Computed values

indium phosphide (InP)
functional: rVV10
average volume per atom: 26.7 A^3/atom
lab value: volume = 25.41 Å³/atom (diffraction)

orthorhombic OsB2 (space group Pmmn)
functional: rVV10
lattice constant a: 2.905 angstrom
unit-cell edge length b: 4.719 angstrom
c: 4.115 angstrom
lab value: a = 4.673, b = 2.87, c = 4.079 Å (orthorhombic OsB2 type, single crystal, 100 K, Pmmn setting, single-crystal XRD, on the paper's own axes)

yttrium orthoaluminate (YAlO3) (space group Pnma, #62)
functional: RPBE
clamped-ion dielectric permittivity ε(∞): 4.11
lab value: electronic permittivity = 3.625 (orthorhombic distorted perovskite (Pbnm), single crystal, along b, 300 K, spectroscopic ellipsometry)

thallium(I) oxide (Tl2O) (space group R-3m, #166)
functional: DFT-PBE
theoretical Eg (direct): 0.63 eV

ZrIrSn (space group P-62c, #190)
functional: BEEF-vdW
ΔEf: -0.71 eV atom⁻¹

Th7Rh3 (space group P6_3mc, #186)
functional: DFT (r2SCAN)
cohesive energy: 6.40 eV atom⁻¹

Sc5Ga3 (space group P6_3/mcm, #193)
functional: DFT-PBE
average volume per atom: 21.2 A^3/atom

BaGa2Ge2O8 (space group P2_1/c, #14)
functional: DFT (LDA)
static dielectric constant ε0: 7.6
lab value: static permittivity = 7 (P21/a, ceramic, at ~13 GHz, 98% dense)

sulvanite-type copper niobium sulfide, geometry: r2SCAN
functional: r²SCANh
theoretical bandgap: 2.48 eV

ottemannite tin sesquisulfide (space group Pnma, #62)
functional: r²SCAN0
ΔEf: -0.48 eV atom⁻¹
lab value: formation enthalpy = -254 kJ/mol (at 298 K, by Knudsen effusion)

Na2Be4(B2O5)(BO3)2 (space group P1, #1), geometry: r2SCAN
functional: r²SCAN0
theoretical Eg (direct): 7.91 eV

zinc-blende beryllium sulfide
functional: optB88-vdW
theoretical bandgap: 3.26 eV
lab value: band gap = 5.5 eV

Cs2Sb (space group Pnma, #62)
functional: r²SCAN0
average volume per atom: 49.0 A^3/atom
lab value: volume = 46.27 Å³/atom (diffraction)

La3S4 (space group I-43d)
functional: DFT-PBE
rigidity modulus μ of the isotropic aggregate: 27.0 GPa
Young's modulus (isotropic average): 72.3 GPa
polycrystalline Poisson's ratio ν: 0.339
elastic stiffness c11: 108 GPa
elastic stiffness c12: 57.9 GPa
elastic stiffness c13: 57.9 GPa

antifluorite potassium sulphide, using the r2SCAN-rVV10 relaxed structure
functional: B3LYP
theoretical Eg (direct): 3.93 eV

h-lutetium manganite (space group P6_3cm, #185)
functional: r²SCAN+rVV10
ΔEf: -3.08 eV atom⁻¹

EuPd2Si2 (space group I4/mmm, #139)
functional: hybrid DFT (HSE06)
remark: in its own antiferromagnetic order
net magnetization: 0.00 μB/atom

rhombohedral Bi2Te3 (space group R-3m)
functional: r²SCAN+D3, Reuss's bound, as under hydrostatic pressure
bulk modulus B: 27 GPa
lab value: bulk modulus = 32.5 GPa (alpha, rhombohedral tetradymite)

molybdenum tribromide (MoBr3) (space group Pmmn, #59)
functional: r²SCAN+U+rVV10
ΔEf: -0.86 eV atom⁻¹
lab value: MoBr3 (phase not stated): formation enthalpy = -284 kJ/mol (298 K)

antifluorite magnesium silicide
functional: r²SCANh
theoretical bandgap: 0.78 eV
lab value: band gap = 0.77 eV (extrapolated to 0 K)

CoGa3 (space group P4_2/mnm, #136)
functional: revPBE+D3
ΔEf: -0.28 eV atom⁻¹
lab value: formation enthalpy = -0.3047 eV/atom (powder, 298 K, direct synthesis calorimetry)

indium monotelluride (InTe) (space group Fm-3m, #225)
functional: PBE+D3
ΔEf: -0.29 eV atom⁻¹
lab value: InTe (I4/mcm): formation enthalpy = -17.2 kcal/mol (298 K)

SrMgSnSe4 (space group Fdd2, #43)
functional: vdW-DF-cx
lattice constant a: 21.626 angstrom
unit-cell edge length b: 21.849 angstrom
c: 13.405 angstrom
lab value: a = 21.76, b = 21.858, c = 13.406 Å (293 K, diffraction, on the paper's own axes)

H4B2O4 (space group P21/c)
functional: DFT (r2SCAN)
ΔEf: -1.42 eV atom⁻¹
lab value: H4B2O4 (phase not stated): formation enthalpy = -335.6 kcal/mol (single crystal, 298 K, reaction calorimetry)

L12 Fe3Pt
functional: BEEF-vdW
average volume per atom: 13.4 A^3/atom
lab value: volume = 14.49 Å³/atom (diffraction)

aluminum nitride (AlN)
functional: LAK
bulk modulus B: 208 GPa
lab value: bulk modulus = 220 GPa (wurtzite)

TiP-type molybdenum monocarbide
functional: r²SCAN+rVV10
ΔEf: 0.04 eV atom⁻¹
lab value: MoC (phase not stated): formation enthalpy = -8.368 kJ/mol (298 K)

hexacarbonylchromium (CrC6O6) (space group Pnma, #62)
functional: rev-vdW-DF2
theoretical bandgap: 3.51 eV

cesium hexaiodostannate double perovskite
functional: r²SCAN+rVV10
cohesive energy: 2.61 eV atom⁻¹

hexagonal Mn5Si3
functional: DFT (r2SCAN)
cohesive energy: 4.14 eV atom⁻¹

skutterudite LaRu4P12
functional: PBE0
rigidity modulus μ of the isotropic aggregate: 113 GPa
Young's modulus (isotropic average): 283 GPa
polycrystalline Poisson's ratio ν: 0.247
elastic stiffness c11: 327 GPa
elastic stiffness c12: 116 GPa
elastic stiffness c13: 116 GPa

α-tin monoxide (space group P4/nmm, #129)
functional: DFT (LDA)
ΔEf: -1.51 eV atom⁻¹
lab value: formation enthalpy = -285.8 kJ/mol (romarchite)